{"formula": "zircon-type ScVO4", "case": "-1.5% equibiaxial strain in (110)", "xc": "HSE06 hybrid DFT", "mean atomic volume [Å³/atom]": 11.6, "lab value": "unstrained ScVO4 (I41/amd): volume 11.79 Å³/atom (296 K, diffraction)"}